{"formula": "Na3AlF6", "sg": "P21/c", "xc": "HSEsol", "ε_∞": 1.82}
{"formula": "wulfenite (lead molybdenum oxide)", "xc": "r²SCAN+D3", "remark": "D3 may have made this false", "ε_∞": 4.99}
{"formula": "BaGd2ZnO5", "sg": "Pnma", "case": "on the r2SCAN+D4 structure", "xc": "hybrid DFT (HSE06)", "remark": "on the structure from r²SCAN+D4", "ε_∞": 4.11}
{"formula": "barium zinc fluoride (BaZnF4)", "sg": "Cmc21, no. 36", "case": "r2SCAN-D4 optimized structure", "xc": "DFT (r2SCAN)", "ε_∞": 2.42}
{"formula": "rock salt barium monosulfide", "sg": "Fm-3m, no. 225", "xc": "r²SCANh", "ε_∞": 4.23, "experiment": "electronic permittivity 4.64 (rock-salt)"}
{"formula": "magnesium gallium sulfide (MgGa2S4)", "sg": "C2/c, no. 15", "xc": "RPBE", "ε_∞": 5.34}
{"formula": "tetragonal scheelite bismuth vanadium tetraoxide", "xc": "DFT (r2SCAN)", "ε_∞": 6.46}
{"formula": "CoGa2O4", "sg": "Imma", "case": "on the r2SCAN+U structure", "xc": "r²SCAN+U with independent particles and HSE06's gap", "ε_∞": 3.80}
{"formula": "chalcopyrite ZnGeP2", "sg": "I-42d", "xc": "r²SCAN0", "ε_∞": 9.01, "experiment": "electronic permittivity 10.07 (chalcopyrite)"}
{"formula": "Nd2Ti2O7", "sg": "P21", "xc": "RPBE", "ε_∞": 5.28}
{"formula": "wolframite-type MgWO4", "sg": "P2/c", "xc": "B3LYP", "ε_∞": 3.90}
{"formula": "scheelite-type lead tungsten oxide", "xc": "DFT (PBEsol)", "ε_∞": 5.05, "experiment": "electronic permittivity 4.3 (single crystal, in the basal plane, 293 K, infrared reflectivity oscillator fit)"}
{"formula": "K2Mo2O7", "sg": "P-1", "xc": "RPBE", "remark": "it relaxed far from the starting structure", "ε_∞": 2.83}
{"formula": "rock-salt SrSe", "sg": "Fm-3m", "xc": "hybrid DFT (HSE06)", "ε_∞": 4.64, "experiment": "electronic permittivity 4.8 (rock-salt)"}
{"formula": "cubic scandium sesquioxide", "xc": "HSEsol", "ε_∞": 3.95, "experiment": "electronic permittivity 3.96 (square of refractive index)"}
{"formula": "holmium ferrite (HoFeO3)", "sg": "Pnma, no. 62", "case": "after r2SCAN+U structural relaxation", "xc": "hybrid DFT (HSE06)", "remark": "on the structure from r²SCAN+U", "ε_∞": 4.97}
{"formula": "NH6AsO4", "sg": "I-42d", "xc": "PBE+D3", "ε_∞": 2.59}
{"formula": "spinel CoCr2O4", "sg": "Fd-3m", "case": "on the r2SCAN+U structure", "xc": "r²SCAN+U with independent particles and HSE06's gap", "ε_∞": 4.57}
{"formula": "Ruddlesden-Popper distrontium titanate", "sg": "I4/mmm, no. 139", "case": "at the r2SCAN geometry", "xc": "r²SCAN with independent particles and HSE06's gap", "ε_∞": 4.21, "experiment": "electronic permittivity 4.5 (powder, infrared reflectivity fit)"}
{"formula": "PbCuAsS3", "sg": "Pmn21", "xc": "HSE06+D3", "ε_∞": 8.28}
{"formula": "alpha-cuprous azide", "xc": "DFT-LDA", "ε_∞": 8.85}
{"formula": "chalcopyrite zinc silicon diarsenide", "sg": "I-42d, no. 122", "xc": "B3LYP", "ε_∞": 10.6, "experiment": "electronic permittivity 10.475 (along c)"}
{"formula": "phenakite (beryllium orthosilicate)", "xc": "DFT-LDA", "ε_∞": 2.90}
{"formula": "Ba2ZnWO6", "sg": "Fm-3m", "case": "on the r2SCAN+D4 structure", "xc": "DFT (r2SCAN)", "ε_∞": 4.57}